DFT results

When B2 NiMn (Pm-3m) is calculated with r²SCAN, the net magnetization is 2.36 μB per atom.
We ran LDA on a sheet of AlVSe2Te2 (Pm) (2 layers) and found that its net magnetization is 0.09 μB per atom.
We ran RPBE on TaFe₃ (Fm3̄m, No. 225) and found that its net magnetization is 1.29 μB per atom.
We ran r²SCAN on a (100)-oriented film of MnP (thickness ≈ 10 Å, B substituted for the outermost P) and found that its net magnetization is 1.00 μB per atom.
When a (110)-oriented film of PdNi₃ (≈8-Å-thick layer, film plane {111} in the underlying cubic frame, outermost Pd exchanged for Au) is calculated with PBEsol, the net magnetization is 0.54 μB per atom.
When a sheet of CdMnBrCl3 is calculated with WC, the net magnetization is 0.83 μB per atom.
We ran PBEsol on a (001)-oriented film of MnO (thickness ≈ 11 Å, Fe substituted for the outermost Mn) and found that its net magnetization is 2.06 μB per atom.
We ran PBEsol on CrSb₂ (Pnnm, No. 58) (remark: not the ground state) and found that its net magnetization is 0.67 μB per atom. Experiment gives CrSb2 (I4/mcm) a saturation moment per atom of 0.4 μB (saturation moment).